## ordered Hg$_{0.5}$Zn$_{0.5}$Te [R3m]
HSE06 results
calculated VBM–CBM gap: 0.78 eV

## Rh1 Ta1 Zr2 [P4/mmm], cell parameters taken from Ti$_{2}$TaRh
HSE06 results
calculated VBM–CBM gap: 0.00 eV

## Al2 Co2 Si1 [P-3m1], under uniaxial strain of -1% in the [0001] direction
r2SCAN results
calculated VBM–CBM gap: 0.00 eV

## Pt2SnPb [P-6m2]
r2SCAN+SOC results
calculated VBM–CBM gap: 0.00 eV

## Cd2 Cu2 Hg1 S5 [R3m]
HSE06 results
calculated VBM–CBM gap: 0.00 eV

## PbZn4SeTe4 [R3m], on the lattice of CdZn4SeTe4
r2SCANh results
calculated VBM–CBM gap: 1.35 eV

## Pd1 S4 Si1 [C2/m]
HSE06+D3(BJ) results
calculated VBM–CBM gap: 1.22 eV

## alpha-LiGaO2 [R-3m]
HSE06 results
calculated VBM–CBM gap: 5.95 eV
measured: LiGaO2 (Pna21): band gap 5.6 eV (powder, optical band gap)

## RbBrF2 [P63/mmc]
HISS results
calculated VBM–CBM gap: 5.52 eV

## ordered In$_{0.5}$Al$_{0.5}$P$_{0.5}$Sb$_{0.5}$ [R3m], under uniaxial strain of -1.2% in the [1-100] direction
HSE06 results
calculated VBM–CBM gap: 0.20 eV

## ordered In$_{0.5}$Ga$_{0.5}$S$_{0.5}$Se$_{0.5}$ [P3m1]
CAM-B3LYP results
calculated VBM–CBM gap: 3.85 eV

## InGa2B2As5 [R3m], at 1.5 GPa
HSE06 results
calculated VBM–CBM gap: 0.25 eV

## hexagonal MoTe$_{2}$, +2% (0001) biaxial strain
rev-vdW-DF2 results
calculated VBM–CBM gap: 0.62 eV
measured: MoTe2 (P63/mmc): band gap 1.04 eV (unstrained, layered flake in photodetector)

## Fe3 Sn1 [Immm]
LDA results
calculated VBM–CBM gap: 0.00 eV

## FeSi-type RuSi [P213], +1.5% uniaxial strain along [001]
HSE06 results
calculated VBM–CBM gap: 0.66 eV
measured: unstrained RuSi (P213): band gap 0.26 eV (electrical transport)

## ordered PtS$_{0.5}$SeTe$_{0.5}$ [P3m1]
BEEF-vdW results
calculated VBM–CBM gap: 0.22 eV

## InAl7N5AsP2 [Pm], -2% uniaxial strain along [010]
sX-LDA results
calculated VBM–CBM gap: 0.00 eV

## CsSnCl3 [I4/mcm]
PBEsol results
calculated VBM–CBM gap: 0.76 eV
measured: CsSnCl3 (phase not stated): optical gap 2.88 eV (optical transmission)

## C4 Ti3 V1 [Pm-3m]
r2SCAN results
calculated VBM–CBM gap: 0.00 eV

## Mg6GaAl [P4/mmm]
PBEsol results
calculated VBM–CBM gap: 0.00 eV

## Al1 Ga2 Sb3 [C222]
optB86b-vdW results
calculated VBM–CBM gap: 0.32 eV

## geikielite (MgTiO3) [R-3]
DSH results
calculated VBM–CBM gap: 6.53 eV
measured: band gap 3.7 eV (298 K)

## ordered PbHf$_{0.5}$Ti$_{0.5}$O$_{3}$ [Imm2]
HSE06 results
calculated VBM–CBM gap: 2.90 eV

## K2NiF4-type Rb$_{2}$MgF$_{4}$
HSE06 results
calculated VBM–CBM gap: 8.63 eV